DFT results

α-MoO3 (space group Pnma); B3LYP (remark: it relaxed far from the starting structure); calculated band gap: 3.75 eV [experimental value: band gap 2.9 eV]
HgIn2Te4 (space group I-42m); r²SCANh; calculated band gap: 1.34 eV [experimental value: band gap 0.9 eV (defect stannite, single crystal, 300 K, direct, E perpendicular to c, electroreflectance)]
AlOCl (space group #59); HSEsol; calculated band gap: 7.37 eV
LaVO4 (space group P21/c), on the r2SCAN structure; r²SCAN with spin-orbit coupling; calculated band gap: 3.94 eV [experimental value: band gap 3.4 eV (monoclinic monazite, powder, 300 K, diffuse reflectance)]
spinel ZnGa₂O₄, at the r²SCAN equilibrium geometry; B3LYP; calculated band gap: 4.73 eV
Gd₃Ga₅O₁₂ (space group #230), at the r²SCAN equilibrium geometry; r²SCAN0; calculated band gap: 6.31 eV [experimental value: band gap 5.66 eV (single crystal, spectroscopic ellipsometry and transmittance)]
BaGd₂ZnO₅ (space group #62); r²SCAN0; calculated band gap: 5.66 eV
ZnMn₂O₄ (space group #141); vdW-DF-cx; calculated band gap: 0.74 eV [experimental value: band gap 1.7 eV (spinel, p-type)]
orthorhombic I (space group Cmce); optB86b-vdW; calculated band gap: 0.80 eV [experimental value: band gap 1.3 eV]
rhombohedral GaF₃, at the r²SCAN equilibrium geometry; DFT-HSE06; calculated band gap: 7.75 eV [experimental value: band gap 9.8 eV]
zinc-blende CdS; DFT-HSE06; calculated band gap: 2.10 eV [experimental value: band gap 2.4 eV (zincblende, 300 K, direct)]
orthorhombic SnSe (space group #62); HSEsol; calculated band gap: 0.91 eV [experimental value: band gap 0.9 eV (Pnma, indirect)]
rutile NiF₂; r²SCAN-L; calculated band gap: 2.45 eV [experimental value: band gap 9.0 eV]
Cs₃Bi₂I₆Cl₃ (space group #164), based on the r²SCAN-rVV10 crystal structure; r²SCANh; calculated band gap: 2.76 eV [experimental value: band gap 2.07 eV]
vacancy-ordered double perovskite Rb₂SnBr₆; HSE06, corrected for spin-orbit coupling; calculated band gap: 2.45 eV
AgNbO3 (space group Pbcm); BLYP; calculated band gap: 2.13 eV [experimental value: optical gap 2.8 eV (roughly, at an unstated temperature, by optical absorption, on a polycrystal)]
MgAl₂O₄ spinel; DFT-HSE06; calculated band gap: 7.21 eV
beta-MgMoO₄ (space group #12); r²SCAN+D4; calculated band gap: 4.11 eV [experimental value: optical gap 4.97 eV (the energy at which the edge's Urbach tails converge, from 100 to 500 K, by optical absorption, on a single crystal)]
Rb₃Sb₂Br₉ (space group #164); vdW-DF3-opt2; calculated band gap: 1.72 eV [experimental value: optical gap 2.48 eV]
Cs₂In₂(Te₄O₁₀)(TeO₃)₂ (space group #2); r²SCANh; calculated band gap: 4.32 eV
ThOS (space group #129), at the r²SCAN equilibrium geometry; r²SCANh; calculated band gap: 2.14 eV [experimental value: band gap 2.22 eV (single crystal, single-crystal optical absorption)]
calcite-type GaBO3 (space group R-3c), on the r2SCAN structure; PBE0; calculated band gap: 7.01 eV
K₄Nb₆O₁₇ (space group #33); r²SCAN+rVV10; calculated band gap: 3.33 eV [experimental value: band gap 3.4 eV (layered structure)]
Ba₆BiB₃S₁₂ (space group #14); B3LYP (remark: it relaxed far from the starting structure); calculated band gap: 3.90 eV
Hg₇InS₆Cl₅ (space group #2), based on the r²SCAN-rVV10 crystal structure; DD-RSH-CAM with spin-orbit coupling; calculated band gap: 3.09 eV [experimental value: Hg7InS6Cl5 (triclinic): band gap 2.54 eV]
RbCu₂VS₄ (space group #40), at the r²SCAN equilibrium geometry; HLE17; calculated band gap: 1.23 eV [experimental value: band gap 1.45 eV (optical measurement)]
alpha-LiAlSi₂O₆; r²SCANh; calculated band gap: 7.46 eV
CsNO3 (space group P31); DFT-HSE06; calculated band gap: 5.55 eV
CdI2-type VCl2 (space group P-3m1); optB86b-vdW; calculated band gap: 1.45 eV
Ag2In2GeSe6 (space group Cc); revPBE; calculated band gap: 0.59 eV [experimental value: optical gap 1.59 eV (single crystal, 200 K)]
CdSc₂S₄ (space group #227), at the r²SCAN equilibrium geometry; r²SCAN with spin-orbit coupling; calculated band gap: 1.33 eV [experimental value: optical gap 2.3 eV (spinel, optical absorption)]
wolframite InTaO4 (space group P2/c), on the r2SCAN structure; G0W0@HSE06; calculated band gap: 6.13 eV